Simulation summary

1. paraelectric SbSI in Pnma, structure from r2SCAN with the rVV10 vdW correction: r²SCAN with spin-orbit coupling, by independent particles and with the shift to HSE06's gap, at 589 nm refractive index 3.87, linear birefringence 1.27 [experiment: SbSI (phase not stated): refractive index = 3.8 (greatest principal value)]
2. SeCl4 in C2/c: DFT (PBEsol) formation enthalpy -0.44 eV per atom [experiment: formation enthalpy = -183.3 kJ/mol (298 K)]
3. chalcopyrite CuAlSe2 in I-42d: B3LYP atomic volume 22.9 Å³ per atom [experiment: volume = 21.54 Å³/atom (diffraction)]
4. rock-salt VN in Fm-3m: revTPSS effective isotropic shear modulus μ 153 GPa, effective isotropic Young modulus Y 391 GPa, ν_iso 0.278, C11 588 GPa, C12 146 GPa, C13 146 GPa [experiment: shear modulus = 159 GPa (isotropic average), Young's modulus = 357 GPa (NaCl type); VN (Fm-3m): Poisson's ratio = 0.256 (film, VRH average of measured elastic constants), C11 = 533 GPa (film, line-focus acoustic microscopy), C12 = 135 GPa (film, line-focus acoustic microscopy)]